HSE06@PBE predicts that the vacancy-ordered double perovskite cesium chlorostannate (111) surface (11.9 Å thick film) has a VBM depth below vacuum of 7.9 eV.
GGA-PBE gives the C2 Cs2 Pd1 (11-20) surface (space group P-3m1) (5.8 Å thick film) a conduction band minimum below the vacuum level of 0.7 eV.
r²SCAN predicts that thallium indium sulfide (space group I222) has a D_calc of 6.077 g/cm³, an average nearest-neighbor distance of 2.718 angstrom, an a of 6.769 angstrom, a unit cell dimension b of 7.854 angstrom, a unit cell dimension c of 7.881 angstrom and a mean nearest-neighbour (NN) distance of thallium for a coordination number of 4 of 2.967 angstrom.
GGA-PBEsol predicts that neutral Va_Ga in a sheet of ordered In0.5Ga0.5Se (calculated in a cell of 48 atoms) has a height difference Δz between the highest and lowest atoms of 3.902 angstrom, a mean outward relaxation of the nearest neighbours around the defect of -0.317 angstrom and a maximum host-atom displacement Δr_max of 0.823 angstrom.
LDA predicts that the C49-titanium disilicide (001) surface (10.6 Å thick film) has a surface formation energy of 1.9 J/m^2.
r²SCAN gives Ge2 Ni3 Ru5 Si2 (space group Pm) a DOS near EF (about ±0.4 eV) of 0.729 states/eV per atom and an energy of mixing ΔE_mix (reference states: Ni4GeSi and Ru4GeSi, both in space group Pmn21) of 18.98 meV/atom.
GGA-PBEsol predicts that neutral Va_Ag in Ag1 F3 Rb1 (space group Pm-3m) (35-atom simulation cell, with respect to the elemental phases) (remark: doubtful: it includes the strain energy of another functional's geometry) has an E_f of 1.9 eV.
PW91 predicts that the C2 Ta1 Zr1 (110) surface (space group P4/mmm) (6.9 Å thick film) has a theoretical E_gap of 0.0 eV.
optB86b-vdW predicts that the elemental silicon (001) surface (space group Ia-3) (slab thickness 6.7 Å, H-passivated) has a VBM depth below vacuum of 4.6 eV.
GGA-PBEsol predicts that Hf1 N4 Si2 (space group I-42d) has an atomic volume of 10 Å³/atom.
GGA-PBE predicts that Cd_Al (next to 2 Cu and 5 Pt) in Al4 Cu1 Pt3 (space group R3) (12.5% Cd-doped) has a DOS near EF (about ±0.4 eV) of 0.163 states/eV per atom.
GGA-PBEsol gives ordered Ag2MgGeTe3.5S0.5 (space group P1) a D_calc of 5.429 g/cm³, an average nearest-neighbor distance of 2.575 angstrom, an a of 7.518 angstrom, a unit cell dimension b of 7.521 angstrom, a unit cell dimension c of 8.821 angstrom and a mean nearest-neighbour (NN) distance of sulfur for a coordination number of 4 of 2.451 angstrom.
GGA-PBE gives the O6 Sn1 Sr2 Ti1 (100) surface (space group I4/m) (11.3 Å thick film) an average nearest-neighbor distance of 2.062 angstrom, a height difference between the highest and lowest nuclei in the film of 10.79 angstrom and a closest atom–atom distance of 1.765 angstrom.
r²SCAN gives neutral As_i in ordered GaP0.5As0.5 (space group P3m1) (36-atom simulation cell, with respect to the elemental phases) (remark: doubtful: it includes the strain energy of another functional's geometry) an E_f of 3.8 eV.
LDA predicts that a (010)-oriented film of iron diantimonide (around 13 Å in thickness) (remark: doubtful) has a DOS near EF (about ±0.2 eV) of 0.808 states/eV per atom.
As measured, Al2SiO5 (P-1) has a = 7.12, b = 7.848, c = 5.574 Å (single crystal, single-crystal X-ray diffraction, on the paper's own axes). GGA-PBEsol predicts that kyanite (Al2SiO5) has an a of 5.587 angstrom, a unit cell dimension b of 7.143 angstrom and a unit cell dimension c of 7.877 angstrom.
GGA-PBEsol gives CuPt-ordered In0.5Al0.5P (space group R3m) an a of 4.009 angstrom, a unit cell dimension c of 19.67 angstrom, a D_calc of 3.708 g/cm³, an average nearest-neighbor distance of 2.407 angstrom and a closest atom–atom distance of 2.354 angstrom.
r²SCAN+D3(BJ) gives the rutile iridium(IV) oxide (110) surface (12.6 Å thick film) a work function Φ of 6.0 eV.
PBEsol0 gives a 2D sheet of Cl2 Cu2 P2 W1 (remark: doubtful) a conduction band minimum below the vacuum level of 3.2 eV.
vdW-DF2 predicts that the L10 NiZn (110) surface (5.8 Å thick film) has a DOS near EF (about ±0.2 eV) of 0.464 states/eV per atom.
GGA-PBE predicts that NbMoCo4 (space group F-43m) has a DOS near EF (about ±0.4 eV) of 1.645 states/eV per atom, a spin polarization near the Fermi level of -11.78 %, a maximum local spin moment of 0.669 Bohr magnetons and an energy of mixing ΔE_mix (reference states: NbCo2 and MoCo2, both in space group Fd-3m) of 9.819 meV/atom.
GGA-PBE predicts that W_Zr in ordered Hf0.25Zr0.5Ti0.25N (space group P4/mmm) (25% W-doped) has a DOS near EF (about ±0.4 eV) of 0.391 states/eV per atom.
PET-OMat-S+D3(BJ) (machine-learned potential) gives a 2D sheet of Cl6 Mg2 Zn1 (space group C2/m) (number of layers: 1) an E_form of -1.8 eV per atom.
As measured, MgHg2 (I4/mmm) has a volume of 21.60 Å³/atom (diffraction). GGA-PBE predicts that MgHg2 (space group I4/mmm) has an atomic volume of 23 Å³/atom.